Compound & Symmetry & Case & Method & Remark & Result & lab value \\
\hline
W₂SSe₃ & P-6m2 & - & DFT (LDA) & - & calculated largest eigenvalue gap in the neighborhood of the Fermi level 0.537 eV; calculated electronic gap between occupied and empty levels 0.537 eV & - \\
Mo₂Se₃Te & P3m1 & neutral tellurium on the selenium site (site 3 of 3), 24-atom cell & PBE0 & - & calculated largest eigenvalue gap in the neighborhood of the Fermi level 1.633 eV; calculated electronic gap between occupied and empty levels 1.633 eV & Mo2Se3Te (alloy, P63/mmc): optical gap 1.42 eV (1 layer, photoluminescence peak) \\
Zn2STe & R3m & - & PBE0@PBE & - & calculated largest eigenvalue gap in the neighborhood of the Fermi level 1.848 eV; calculated electronic gap between occupied and empty levels 1.848 eV & ZnS0.5Te0.5 (alloy): band gap 2.36 eV \\
beta-Si3N4 & P63/m & - & HSE06@PBE & - & calculated largest eigenvalue gap in the neighborhood of the Fermi level 5.796 eV; calculated electronic gap between occupied and empty levels 5.796 eV & Si3N4 (amorphous): band gap 5.0 eV (approximate value) \\
FeSi-type RuSi & P213 & - & HSE06@PBE & - & calculated largest eigenvalue gap in the neighborhood of the Fermi level 0.785 eV; calculated electronic gap between occupied and empty levels 0.785 eV & band gap 0.26 eV (electrical transport) \\
ZrHfO₄ & Pc & copper-on-zirconium substitution, 1 in 4 & PBEsol0 & - & calculated largest eigenvalue gap in the neighborhood of the Fermi level 3.767 eV; calculated electronic gap between occupied and empty levels 1.696 eV; total spin moment per cell 1 Bohr magnetons; maximum site-projected spin moment 0.444 Bohr magnetons & - \\
GeSi₉ & Cm & - & DFT-PBEsol & doubtful: the k-points may have missed a band edge, or a crossing of bands & calculated largest eigenvalue gap in the neighborhood of the Fermi level 0.529 eV; calculated electronic gap between occupied and empty levels 0.529 eV & - \\
Se₅S & C2 & bromine-on-selenium substitution (site 1 of 3), 1 in 30 & HSE06@PBE & - & calculated largest eigenvalue gap in the neighborhood of the Fermi level 0.868 eV; calculated electronic gap between occupied and empty levels 0.868 eV; total spin moment per cell 1 Bohr magnetons; maximum site-projected spin moment 0.277 Bohr magnetons & - \\
In₃SrNaP₄ & P-43m & neutral phosphorus on the indium site, 36-atom cell & DFT (r2SCAN) & - & calculated largest eigenvalue gap in the neighborhood of the Fermi level 0.262 eV; calculated electronic gap between occupied and empty levels 0.262 eV & - \\
Ti₂SrBaO₆ & P4mm & nitrogen-on-oxygen substitution (site 4 of 4), 16.7% N & hybrid DFT (HSE06) & - & calculated largest eigenvalue gap in the neighborhood of the Fermi level 1.020 eV; calculated electronic gap between occupied and empty levels 0.000 eV; total spin moment per cell 1 Bohr magnetons; maximum site-projected spin moment 0.663 Bohr magnetons & Ba0.5Sr0.5TiO3 (alloy, Pm-3m): optical gap 3.05 eV (film, spin-coated at 5500 rpm on Si, annealed at 850 C, Tauc plot from reflectance) \\
GeSb₂Se₂Te₂ & - & bismuth-on-tellurium substitution (site 1 of 2) in a sheet, 1 in 8 & HSEsol & - & calculated largest eigenvalue gap in the neighborhood of the Fermi level 0.723 eV; calculated electronic gap between occupied and empty levels 0.000 eV; maximum site-projected spin moment 0.097 Bohr magnetons & - \\
ZrMg₂O₄ & I-42d & nitrogen-on-oxygen substitution, 12.5% N & r2SCAN+rVV10 & - & calculated largest eigenvalue gap in the neighborhood of the Fermi level 1.795 eV; calculated electronic gap between occupied and empty levels 1.518 eV & - \\
hexagonal TiBaO₃ & P6₃/mmc & neutral vacancy on the titanium sublattice (site 2 of 2), 30-atom cell & LDA+U & - & calculated largest eigenvalue gap in the neighborhood of the Fermi level 2.170 eV; calculated electronic gap between occupied and empty levels 0.000 eV & undoped TiBaO3 (perovskite, P4mm): band gap 3.3 eV (approximate) \\
TiSiC₂ & P3m1 & aluminum-on-titanium substitution, 1 in 9 & DFT-PBE & - & calculated largest eigenvalue gap in the neighborhood of the Fermi level 1.141 eV; calculated electronic gap between occupied and empty levels 0.000 eV & - \\
InAlAsBi & P3m1 & - & B3LYP & - & calculated largest eigenvalue gap in the neighborhood of the Fermi level 0.733 eV; calculated electronic gap between occupied and empty levels 0.733 eV & - \\
Ga₂InN₃ & R3 & - & HSE06@PBE & - & calculated largest eigenvalue gap in the neighborhood of the Fermi level 1.768 eV; calculated electronic gap between occupied and empty levels 1.768 eV & - \\
Zn₂GeSiN₄ & Pc & - & revPBE & - & calculated largest eigenvalue gap in the neighborhood of the Fermi level 2.909 eV; calculated electronic gap between occupied and empty levels 2.909 eV & - \\
AlGaIn₂As₄ & Pmm2 & - & DFT-PBEsol & - & calculated largest eigenvalue gap in the neighborhood of the Fermi level 0.411 eV; calculated electronic gap between occupied and empty levels 0.411 eV & - \\
Al₃In₄P₅As₂ & Cm & neutral phosphorus on the arsenic site (next to 1 Al and 3 In), 42-atom cell & DFT (r2SCAN) & - & calculated largest eigenvalue gap in the neighborhood of the Fermi level 1.586 eV; calculated electronic gap between occupied and empty levels 1.586 eV & - \\
AgO₄I & I-42m & sulfur-on-iodine substitution, 1 in 4 & PBE0 & - & calculated largest eigenvalue gap in the neighborhood of the Fermi level 1.948 eV; calculated electronic gap between occupied and empty levels 0.000 eV & undoped AgO4I (I41/a): optical gap 1.69 eV (powder, direct, UV-vis diffuse reflectance) \\
α-Ga2O3 & R-3c & neutral O vacancy, 40-atom cell & DFT (r2SCAN) & - & calculated largest eigenvalue gap in the neighborhood of the Fermi level 2.329 eV; calculated electronic gap between occupied and empty levels 2.329 eV & undoped Ga2O3 (α, corundum, R-3c): band gap 5.1 eV \\
SnSi₅Ge₆ & Pmm2 & - & HSE06@PBE & - & calculated largest eigenvalue gap in the neighborhood of the Fermi level 0.772 eV; calculated electronic gap between occupied and empty levels 0.772 eV & - \\
Si3Ge2Sn & P3m1 & - & hybrid DFT (HSE06) & - & calculated largest eigenvalue gap in the neighborhood of the Fermi level 0.695 eV; calculated electronic gap between occupied and empty levels 0.695 eV & - \\
Mo₂SSe₃ & P3m1 & neutral selenium on the sulfur site, 24-atom cell & DFT (LDA) & - & calculated largest eigenvalue gap in the neighborhood of the Fermi level 0.636 eV; calculated electronic gap between occupied and empty levels 0.636 eV & - \\